At the PBE level, the (010) facet of Cs3Rb3Cl3IBr2 [No. 35] (t_film = 8.7 Å) shows an E_vac − E_CBM of 0.5 eV.

According to PBE, a freestanding sheet of PtS2 (platinum disulfide) has an E_vac − E_VBM of 6.4 eV.

According to LDA, a freestanding sheet of GeSb2Te4 (GST124) [No. 160] (1-layer-thick film) (remark: doubtful) has an E_vac − E_CBM of 5.0 eV.

At the PBE level, the (010) facet of Sn2Ge4Se3Te3 [No. 8] (t_film = 6.3 Å) (remark: doubtful: it includes the strain energy of another functional's geometry) shows a surface energy γ of 0.3 J/m².

In the lab, PtCo (CuAuI type, P4/mmm) shows an ordered moment of 1.6 μB (for Co, ordered). According to PBE, L11 PtCo has a N(E) within ~0.2 eV of EF of 1.101 states/eV per atom, a Fermi-surface average of vF of 3.781 10⁵ m/s, a spin polarization near the Fermi level of -66.65 % and a highest spin magnetic moment among all atomic sites of 1.905 μ_B.

At the PBEsol level, the (100) facet of HgZn2Se3 [No. 44] (t_film = 4.1 Å) shows a surface energy γ of 0.3 J/m².

According to PBEsol, a substitutional nitrogen impurity at the oxygen site (site 3 of 4) in CuGaW2O8 [No. 3] (N doping level: 6.25%) has a total spin magnetic moment of the cell of 1 μ_B and a highest spin magnetic moment among all atomic sites of 0.383 μ_B.

At the PBEsol level, a substitutional tellurium impurity at the antimony site in ordered InP0.5Sb0.5 [No. 160] (substitution level 1/7) shows a ΔE_sub of -0.1 eV.

At the r²SCAN level, the (101) facet of Sc2Co [No. 140] (t_film = 6.3 Å) shows an E_vac − EF of 3.5 eV.

At the PET-OMAD-S (machine-learned potential) level, HgPb2Sn [Cm] (remark: doubtful) shows a formation energy of 0.0 eV atom⁻¹.

At the vdW-DF-cx level, a neutral vacant boron site (site 3 of 3) in GaB5As6 [No. 25] (24-atom cell, chemical potentials of the pure elements) (remark: doubtful: it includes the strain energy of another functional's geometry) shows a formation energy of 2.0 eV.

At the AM05 level, a substitutional lithium impurity at the magnesium site in a sheet of MgI2 (magnesium iodide) (substitution level 1/12) shows an E_vac − EF of 6.4 eV.

Experimentally, Mg0.5Zn0.5O (alloy) has a band gap of 4.5 eV (film). According to PBE, a neutral magnesium-on-zinc antisite defect in ordered Mg0.5Zn0.5O [No. 156] (supercell of 36 atoms) has a computed largest energy gap near the Fermi level of 1.998 eV and a computed electronic gap between occupied and empty levels of 1.998 eV.

As measured, HfO2 (P21/c) has a volume of 11.53 Å³/atom (diffraction). According to SevenNet-l3i5 (machine-learned potential), polar orthorhombic hafnium oxide [No. 29] has a V/N of 11 Å³/atom.

At the MACE-MPA-0 (machine-learned potential) level, GaB3P4 [No. 215] shows a modulus of rigidity (Hill average) of 62.63 GPa, a Young's modulus (Voigt–Reuss–Hill average) of 160.3 GPa, an elastic stiffness c11 of 174.9 GPa, an elastic stiffness c12 of 94.71 GPa, an elastic stiffness c44 of 84.43 GPa and a VRH Poisson's ratio of 0.280.

According to PBEsol, the (10-10) facet of Mg5In [No. 189] (t_film = 14.4 Å) has a computed band-gap energy of 0.0 eV.